{"formula": "TlCrS2", "sg": "R3m", "xc": "r2SCAN", "formation energy [eV per atom]": -0.61}
{"formula": "cubic intermetallic Ca2CdPb", "sg": "Fm-3m", "xc": "r2SCAN", "volume [Å³ per atom]": 28.6}
{"formula": "La2SnCl2", "sg": "P-3m1", "xc": "HSE06", "theoretical band gap [eV]": 0.66}
{"formula": "trigonal PtC6BiTe", "sg": "P3m1", "xc": "the learned potential PET-MAD, at its own relaxed structure and not DFT's", "volume in a learned potential, at its own relaxed structure [Å³ per atom]": 16.24, "formation energy in a learned potential, at its own relaxed structures [eV per atom]": -0.082, "energy above rivals in a learned potential, at its own relaxed structures [meV per atom]": 50}
{"formula": "trigonal rubidium indium iodide (Rb5In4I9)", "sg": "P-3m1", "xc": "r2SCAN", "magnetic moment [μB per atom]": 0.00}
{"formula": "AsP3", "sg": "R3", "xc": "r2SCAN", "formation energy [eV per atom]": 0.07}
{"formula": "beta-molybdenum digermanide", "xc": "r2SCAN", "density [g/cm³]": 8.88, "cohesive energy [eV/atom]": 4.56, "states at Fermi level [per eV per atom]": 0.116, "measured": "density 8.91 g/cm³ (β, MoSi2 type, calculated from X-ray cell)"}
{"formula": "hexagonal lanthanum copper arsenide (La2CuAs2)", "sg": "P63/mmc", "xc": "r2SCAN", "formation energy [eV per atom]": -1.38}
{"formula": "monoclinic beryllium fluoride (BeF2)", "sg": "C2/c", "xc": "r2SCAN", "bulk modulus [GPa]": 19, "measured": "BeF2 (amorphous): bulk modulus 19 GPa (adiabatic)"}
{"formula": "monoclinic CsTaB2O6", "sg": "Cc", "xc": "r2SCAN+rVV10", "volume [Å³ per atom]": 14.2, "measured": "CsTaB2O6 (Pmn21): volume 14.41 Å³/atom (diffraction)"}
{"formula": "rhombohedral silver chromium fluoride (AgCrF6)", "sg": "R-3", "xc": "r2SCAN+U", "density [g/cm³]": 4.58, "energy above competing phases [meV/atom]": 19}
{"formula": "rhombohedral sodium iron oxide (Na7Fe6O13)", "sg": "R-3", "xc": "r2SCAN+U", "density [g/cm³]": 4.12, "energy above competing phases [meV/atom]": 106}
{"formula": "tetragonal cesium silver chloride (Cs2AgCl4)", "sg": "P4/mmm", "xc": "r2SCAN+rVV10", "theoretical least direct gap [eV]": 0.75}
{"formula": "triclinic MnAsF8", "sg": "P-1", "xc": "a learned potential, on a structure that the potential relaxed and DFT didn't", "volume by a learned potential, on a structure that it relaxed and DFT didn't [Å³ per atom]": 12.19, "formation energy by a learned potential, on a structure that it relaxed and DFT didn't [eV per atom]": -2.347, "energy above rivals by a learned potential, on a structure that it relaxed and DFT didn't [meV per atom]": 59}
{"formula": "Li2NpSe3", "sg": "Cmmm", "xc": "r2SCAN", "density [g/cm³]": 5.46, "energy above competing phases [meV/atom]": -4, "cohesive energy [eV/atom]": 4.07}
{"formula": "NaAgS", "sg": "Fddd", "xc": "r2SCAN+rVV10", "shear modulus [GPa]": 9, "Young's modulus [GPa]": 24}